Task: estimate the r2SCAN result for YAgSb2 (yttrium silver antimonide) (P4/nmm, no. 129).
Answer: ωp 4.6 eV, Fermi-surface rms of the electron group velocity 0.81 ×10⁶ m/s, logarithmic average phonon frequency ω_log 12 meV, α²F(ω)/ω-weighted RMS phonon energy 14 meV, product λ⟨ω²⟩ of electron-phonon coupling strength and mean-square phonon energy 65 meV² and energy below which phonons contribute 50% of the EPC constant λ 14 meV

Task: estimate the PBEsol result for γ′-Fe3PtN.
Answer: majority-spin plasma energy 3.5 eV, density of states at the Fermi energy in the majority spin channel 0.17 per eV per atom, λ (majority spin) 0.43, λtr (majority spin) 0.46, ħω_p (minority spin) 2.5 eV and N(EF) for minority spin 0.55 per eV per atom

Q: What does r2SCAN give for WPt2 (Immm)?
A: The ωp is 6.1 eV, the Fermi-surface rms of the electron group velocity is 0.62 ×10⁶ m/s, the logarithmic average phonon frequency ω_log is 14 meV, the α²F(ω)/ω-weighted RMS phonon energy is 16 meV, the product λ⟨ω²⟩ of electron-phonon coupling strength and mean-square phonon energy is 120 meV² and the energy below which phonons contribute 50% of the EPC constant λ is 15 meV.

Q: What does r2SCAN give for the Sc-Pt-Zn compound Sc3PtZn2 (P-3m1, no. 164)?
A: The ωp is 4.1 eV, the Fermi-surface rms of the electron group velocity is 0.43 ×10⁶ m/s, the logarithmic average phonon frequency ω_log is 10 meV, the α²F(ω)/ω-weighted RMS phonon energy is 16 meV, the product λ⟨ω²⟩ of electron-phonon coupling strength and mean-square phonon energy is 130 meV² and the energy below which phonons contribute 50% of the EPC constant λ is 8.3 meV.

Task: estimate the r2SCAN result for the Pd-Pt-Au-In compound PdPtAuIn (Pmmm, no. 47).
Answer: ħω_p,a 4.5 eV, plasma frequency along the b axis 3.6 eV and plasma energy along the c axis 3.3 eV

Q: What does r2SCAN give for NbV2C (niobium vanadium carbide) (Cmcm, no. 63)?
A: The ωp is 4.0 eV, the Fermi-surface rms of the electron group velocity is 0.42 ×10⁶ m/s, the total DOS at the Fermi level (both spins) is 0.42 per eV per atom, the λe-ph is 0.24, the electron-phonon coupling parameter for transport is 0.26 and the phonon energy at 50% of the integrated transport EPC strength λtr is 32 meV.

Task: estimate the r2SCAN result for Ti4C3O (Cmmm).
Answer: ωp 4.9 eV, Fermi-surface rms of the electron group velocity 0.56 ×10⁶ m/s, total DOS at the Fermi level (both spins) 0.30 per eV per atom, λe-ph 0.37, electron-phonon coupling parameter for transport 0.45 and phonon energy at 50% of the integrated transport EPC strength λtr 42 meV

Task: estimate the PBEsol+SOC result for ScRhSb (F-43m).
Answer: ωp 4.2 eV, Fermi-surface rms of the electron group velocity 0.39 ×10⁶ m/s, total DOS at the Fermi level (both spins) 0.92 per eV per atom, λe-ph 0.43, electron-phonon coupling parameter for transport 0.45 and phonon energy at 50% of the integrated transport EPC strength λtr 18 meV

Q: What does r2SCAN give for the Mg-Pd-Bi compound MgPdBi (F-43m, no. 216)?
A: The ωp is 6.0 eV, the Fermi-surface rms of the electron group velocity is 0.91 ×10⁶ m/s, the logarithmic average phonon frequency ω_log is 11 meV, the α²F(ω)/ω-weighted RMS phonon energy is 14 meV, the product λ⟨ω²⟩ of electron-phonon coupling strength and mean-square phonon energy is 72 meV² and the energy below which phonons contribute 50% of the EPC constant λ is 11 meV.

Q: What does r2SCAN give for TaW (Cmmm)?
A: The ħω_p,a is 7.8 eV, the plasma frequency along the b axis is 7.9 eV and the plasma energy along the c axis is 7.7 eV.

Task: estimate the PBEsol+SOC result for the Sr-Rh-Sn compound SrRh2Sn2 (P4/nmm, no. 129).
Answer: ωp 3.6 eV, Fermi-surface rms of the electron group velocity 0.47 ×10⁶ m/s, total DOS at the Fermi level (both spins) 0.48 per eV per atom, λe-ph 0.40, electron-phonon coupling parameter for transport 0.40 and phonon energy at 50% of the integrated transport EPC strength λtr 8.6 meV

Task: estimate the PBEsol+SOC result for platinum silicide (PtSi) (I4/mcm, no. 140).
Answer: ωp 2.8 eV, Fermi-surface rms of the electron group velocity 0.62 ×10⁶ m/s, logarithmic average phonon frequency ω_log 13 meV, α²F(ω)/ω-weighted RMS phonon energy 25 meV, product λ⟨ω²⟩ of electron-phonon coupling strength and mean-square phonon energy 120 meV² and energy below which phonons contribute 50% of the EPC constant λ 11 meV
In experiments on PtSi (Pnma), the plasma energy is 3.69 eV (film, IR ellipsometry).